First-principles data

| Compound | Symmetry | System | experimental value | Functional | Remark | Result |
|---|---|---|---|---|---|---|
| monoclinic Ca<sub>2</sub>LuAgTe<sub>4</sub> | P2/m | - | - | r²SCAN | - | hole mass (harmonic mean over directions) 0.459 m_e; shear modulus (Hill average) 23.42 GPa; Young's modulus (Hill average) 60.17 GPa; Poisson's ratio (Hill average) 0.284; longitudinal speed of sound in a polycrystal 3.610 km/s |
| tetragonal CoNi<sub>3</sub>Ge<sub>2</sub> | P4mm | (001) plane strained biaxially by +2.4% | - | PET-OMat-S (machine-learned potential) | - | energy relative to the unstrained cell 10.55 meV/atom; mean in-plane stress, positive in tension 5.449 GPa |
| orthorhombic Ti<sub>2</sub>BiSb<sub>3</sub> | Fmm2 | - | - | vdW-DF | - | formation energy -0.2 eV per atom |
| tetragonal In<sub>9</sub>SnBi<sub>2</sub> | P4/mmm | (001) plane strained biaxially by +0.5% | - | PBEsol | - | volume 27 Å³ per atom |
| cubic Au<sub>2</sub>CuSn | Fm-3m | - | - | PBEsol | - | volume 17 Å³ per atom |
| orthorhombic Cu<sub>2</sub>PtNiAl<sub>4</sub> | Fmm2 | - | - | optPBE-vdW | doubtful: it includes the strain energy of another functional's geometry | energy relative to the P4/mmm order -12.00 meV/atom |
| monoclinic calcium magnesium tungstate | P2<sub>1</sub>/c | - | - | PBEsol | - | onset of strong absorption (10 per μm) 3.661 eV; reflectance at 589 nm 17.04 %; refractive index at 589 nm 2.406; extinction coefficient at 589 nm 0.000; refractive index at 193 nm 1.663; extinction coefficient at 193 nm 0.294 |
| triclinic C<sub>18</sub>H<sub>10</sub>Cl<sub>2</sub>O<sub>2</sub>S<sub>2</sub> | P-1 | at 1 GPa | C18H10Cl2O2S2 (P-1) at ambient pressure: optical gap = 2.08 eV (295 K, optical spectroscopy) | LDA | - | calculated smallest direct gap 1.210 eV |
| tetragonal SrPtSn<sub>3</sub> | I4mm | - | - | PBEsol | - | bulk modulus 65 GPa |
| tetragonal Sc<sub>2</sub>O | I4<sub>1</sub>/amd | - | - | r²SCAN | - | density of states within about 0.2 eV of the Fermi level 0.579 states/eV per atom |
| tetragonal TiCo<sub>2</sub>Al | P4/mmm | - | - | r²SCAN | doubtful | density 6.507 g/cm³; mean distance to the nearest neighbour 2.511 Å; lattice constant a 5.832 Å; lattice constant c 5.783 Å; mean distance from the Ti site to its 8 nearest neighbours 2.517 Å |
| orthorhombic Sr<sub>4</sub>Hg<sub>3</sub>Ga | Pmm2 | - | - | PET-MAD-S 1.6 (machine-learned potential) | - | shear modulus (Hill average) 12.84 GPa; Young's modulus (Hill average) 33.74 GPa; Poisson's ratio (Hill average) 0.314; longitudinal speed of sound in a polycrystal 2.715 km/s; transverse speed of sound in a polycrystal 1.413 km/s; elastic Debye temperature 146.8 K |
| monoclinic La<sub>4</sub>SbP<sub>2</sub>Se | P2/m | - | - | PBEsol | - | bulk modulus 72 GPa |
| cubic Pd<sub>7</sub>Ge | Fm-3m | - | - | r²SCAN | - | density of states within about 0.2 eV of the Fermi level 1.234 states/eV per atom |
| monoclinic HfMnSe<sub>4</sub> | C2/m | - | - | optPBE-vdW | - | net magnetic moment 0.5 μB per atom |
| rhombohedral Ta<sub>7</sub>Pt<sub>6</sub> | R-3m | - | - | EAM (force field) | - | shear modulus (Hill average) 42.31 GPa; Young's modulus (Hill average) 117.7 GPa; elastic constant C11 248.1 GPa; elastic constant C12 146.3 GPa; elastic constant C13 144.0 GPa; elastic constant C33 247.0 GPa |